Task: estimate the r²SCAN result for Ti4In5AgAl6 intermetallic (Fmmm).
Answer: density ρ 6.051 g/cm³, nearest-neighbor distance averaged over all atoms 2.854 angstrom, a-axis length 8.254 angstrom, lattice constant b 8.340 angstrom, lattice parameter c 16.51 angstrom and average distance from Ag to its 12 nearest neighbors 2.954 angstrom

Q: What does MACE-MPA-0 (machine-learned potential) give for Sr2Ag2AsSb (Amm2)?
A: The mean atomic volume is 27.0 Å^3/atom.

Task: estimate the r²SCAN result for Cd5ZnS2Te4 (Pm).
Answer: a-axis length 6.242 angstrom, lattice constant b 4.417 angstrom and lattice parameter c 13.29 angstrom

Task: estimate the optPBE-vdW result for a (001)-oriented surface of CaNiGa2 intermetallic (Cmcm) (t_film = 10.3 Å) (remark: doubtful: it includes the strain energy of another functional's geometry).
Answer: γ_surf 1.16 J/m²

Q: What does GGA-PBEsol give for RbCl3 (R-3m)?
A: The stiffness matrix element C44 is -0.02 GPa.

Q: What does rev-vdW-DF2 give for potassium palladium cadmium chloride (K2PdCd2Cl8) (C2/m) (remark: doubtful: it includes the strain energy of another functional's geometry)?
A: The formation energy per atom is -1.39 eV/atom.

Task: estimate the r2SCAN+D3(BJ) result for CsCO3(11-20) surface (R-3c) (t_film = 8.9 Å).
Answer: WF 6.36 eV

Task: estimate the r²SCAN result for a (11-20)-oriented surface of ruthenium cobalt lead oxide (RuCoPbO6) (P312) (t_film = 7.6 Å) (remark: doubtful).
Answer: electron affinity χ 6.17 eV

Task: estimate the GGA-PBEsol result for Bi substituting for S (next to 3 Pt) in a sheet of VPt3S2Se6 (1 in 6).
Answer: net μ_spin per cell 2.007 μ_B and maximum local spin moment 0.896 μ_B

Q: What does rev-vdW-DF2 give for TaPt intermetallic (Pmma) (remark: doubtful: it includes the strain energy of another functional's geometry)?
A: The formation energy per atom is -0.68 eV/atom.

Task: estimate the PET-OMat-S (machine-learned potential) result for Co2Ni intermetallic (I4/mmm).
Answer: lowest optical-branch frequency at the BZ center (negative for an imaginary mode) 176.8 cm^-1

Task: estimate the r²SCAN result for a (100)-oriented surface of rubidium calcium chloride (RbCaCl3) (I4/mcm) (t_film = 3.7 Å).
Answer: computed band gap E_g 5.19 eV

Task: estimate the GGA-PBEsol result for the (100) surface of NdCoSb2 (P4/nmm) (4.3 Å film) (remark: doubtful: the cells may be in different spin or electronic states, so their differences needn't come from the stated change).
Answer: magnetization M 0.73 μ_B/atom

Task: estimate the PET-OMat-S (machine-learned potential) result for Zr3TaW8 (P3m1).
Answer: formation energy per atom -0.07 eV/atom

Task: estimate the HSE result for a (100)-oriented surface of iridium zinc boride (Ir2Zn2B) (P4/mbm) (t_film = 11.3 Å) (remark: doubtful).
Answer: near-Fermi-level density of states (DOS, window half-width ≈ 0.2 eV) 0.212 states/eV per atom

Task: estimate the r²SCAN result for a neutral hydrogen interstitial defect (H_i) in rubidium lithium selenide (RbLiSe) (P4/nmm) (pure-element reservoirs, 24-atom supercell) (remark: doubtful: it includes the strain energy of another functional's geometry).
Answer: E_f 2.16 eV

Task: estimate the HSE result for a (110)-oriented surface of TiNbMoAl intermetallic (P4mm) (t_film = 9.2 Å) (remark: doubtful: it includes the strain energy of another functional's geometry).
Answer: γ_surf 2.42 J/m²

Task: estimate the r²SCAN result for CaFe4Sb12 skutterudite.
Answer: a-axis length 9.160 angstrom
When CaFe4Sb12 (Im-3) is measured, a = 9.14 Å (powder, 3 K, diffraction).

Q: What does PET-OMat-S (machine-learned potential) give for Li substituting for Zn in Sc3ZnAl2 (P4/mmm) (1 in 4)?
A: The substitution energy is 0.81 eV.

Q: What does r2SCAN+rVV10 give for a neutral lanthanum vacancy defect (Vac_La) in barium lanthanum manganese sulfide (BaLaMn2S5) (P4/mmm) (cell size N_atoms = 36) (remark: not the ground state)?
A: The near-Fermi-level density of states (DOS, window half-width ≈ 0.4 eV) is 0.262 states/eV per atom, the spin polarization ratio near the Fermi energy is 72.97 %, the net μ_spin per cell is 33.12 μ_B and the maximum local spin moment is 3.891 μ_B.

Task: estimate the r²SCAN result for AgAuPdSn intermetallic (F-43m).
Answer: mean atomic volume 17.7 Å^3/atom

Task: estimate the GGA-PBEsol result for a (111)-oriented surface of AuAg3In8 intermetallic (Pm-3m) (t_film = 7.6 Å).
Answer: WF 4.00 eV

Task: estimate the LDA result for carbon-site silicon (Si_C) in Ta3CN2 (P-6m2) (1 of 8 replaced) (remark: doubtful: it includes the strain energy of another functional's geometry).
Answer: substitution energy 3.61 eV

Task: estimate the EAM (force field) result for Au2Ag3 intermetallic (Immm).
Answer: mean atomic volume 16.8 Å^3/atom

Task: estimate the HISS result for the neutral oxygen self-interstitial (O_i) in ruthenium silver oxide (RuAgO3) (Pmmm) (cell size N_atoms = 30).
Answer: near-Fermi-level density of states (DOS, window half-width ≈ 0.4 eV) 0.206 states/eV per atom

Q: What does r²SCAN give for NiPd5Sn8 intermetallic (P1)?
A: The computed band gap E_g is 0.00 eV.

Task: estimate the r²SCAN result for Y substituting for Zr (site 1 of 4) in Zr5Te6 (P-3m1) (1 in 15).
Answer: near-Fermi-level density of states (DOS, window half-width ≈ 0.4 eV) 0.605 states/eV per atom

Q: What does PET-MAD-S 1.6 (machine-learned potential) give for the (11-20) surface of BaZnAl2 (R-3m) (8.6 Å film)?
A: The γ_surf is 0.70 J/m².

Q: What does r2SCAN+D3(BJ)-ATM give for a two-dimensional structure of In2Ga4Te3S3 (Cm) (number of layers: 2) (remark: doubtful)?
A: The IP is 5.82 eV.

Task: estimate the HSE03 result for a (110)-oriented surface of MgSc2Ir intermetallic (P4/mmm) (t_film = 8.8 Å).
Answer: computed band gap E_g 0.00 eV

Q: What does WC give for palladium-site silver (Ag_Pd) in BaSr3Pd intermetallic (Pm-3m) (25% Ag doping)?
A: The near-Fermi-level density of states (DOS, window half-width ≈ 0.4 eV) is 0.901 states/eV per atom.

Task: estimate the r2SCAN+SOC result for In substituting for Al in SrNi3Al2 (P6/mmm) (1 in 12).
Answer: near-Fermi-level density of states (DOS, window half-width ≈ 0.4 eV) 0.425 states/eV per atom